Calculated properties

r²SCAN predicts that CsSbS2 (space group P21/c) has a modulus of elasticity in shear of 8 GPa and an E-modulus of 22 GPa. r2SCAN+rVV10 gives ZnSiSb2 (space group I-42d) a ρ_calc of 5.16 g/cm3, a decomposition energy ΔE_d (compound minus competing phases) of 40 meV/atom and an energy of cohesion of 3.02 eV/atom. r²SCAN gives intermetallic ScMo2Al4 (space group I4/mmm) a bulk modulus K of 146 GPa. r2SCAN+U+rVV10 gives a (1 3 1)-oriented surface of nickel oxide Ni5O6 (space group C2/m) a surface energy of 1.34 J/m^2. r²SCAN predicts that Fe5Co4 (space group I4/mmm) has a bulk modulus K of 199 GPa. DD-RSH-CAM with spin-orbit coupling predicts that the indium gallium aluminum oxide InGa2AlO6 (space group Pna21) has a computed DD-RSH-CAM minimum direct gap minus fundamental gap of 0.00 eV. an estimate of Ce³⁺'s light (PBEsol ΔSCF and a learned potential's force constants, scaled to measurement) predicts that KGdCO3F2 (space group Fddd) has an estimated E_em (Ce³⁺, 5d→4f) of 3.61 eV. r2SCANh predicts that CrCa8Ge7O24 (space group P-1) (remark: the magnetic order is undecided) has a maximum magnetic moment on an individual atom of 1.68 μ_B, a magnetization of 0.06 T and an energy change from FM to the most stable non-FM ordering of 0.0 meV per magnetic atom.